Calculated properties

We ran GGA-PBEsol on InBN$_2$ (#156) (remark: without LO-TO splitting) and found that its highest phonon wavenumber at q = 0 (without LO–TO splitting) is 1136 cm^-1. We ran Stillinger-Weber (force field) on CdHgS$_2$ (#156) (remark: without LO-TO splitting) and found that its highest phonon wavenumber at q = 0 (without LO–TO splitting) is 370 cm^-1. We ran LDA on a nanosheet of zirconium monochloride (remark: without LO-TO splitting) and found that its highest phonon wavenumber at q = 0 (without LO–TO splitting) is 313 cm^-1. When CsCl-type ruthenium monosilicide ([001]–[110] shear strain: +1.2%) is calculated with GGA-PBEsol (remark: without LO-TO splitting), the highest phonon wavenumber at q = 0 (without LO–TO splitting) is 254 cm^-1. When SiGe (#186) is calculated with GGA-PBEsol (remark: without LO-TO splitting), the highest phonon wavenumber at q = 0 (without LO–TO splitting) is 482 cm^-1. When Si0.5Ge0.5 (diamond-type random alloy, Fd-3m) is measured, the highest zone-centre phonon is 490 cm⁻¹ (film, 300 K, Raman scattering). When a nanosheet of InGaSSe (-1.5% equibiaxial in-plane strain) is calculated with SevenNet-0 (machine-learned potential) (remark: without LO-TO splitting), the highest phonon wavenumber at q = 0 (without LO–TO splitting) is 281 cm^-1. When ZrTiS2Se2 (P3m1) (-2% biaxial strain in the (0001) plane) is calculated with PBE+D3(BJ) (remark: without LO-TO splitting), the highest phonon wavenumber at q = 0 (without LO–TO splitting) is 358 cm^-1. We ran GGA-PBE on chalcopyrite magnesium silicon nitride (+2.25% isotropic strain within the (001) plane) (remark: without LO-TO splitting) and found that its highest phonon wavenumber at q = 0 (without LO–TO splitting) is 842 cm^-1. As measured, unstrained MgSiN2 (wurtzite-derived orthorhombic, Pna21) has a highest zone-centre phonon of 1026 cm⁻¹ (powder, Raman).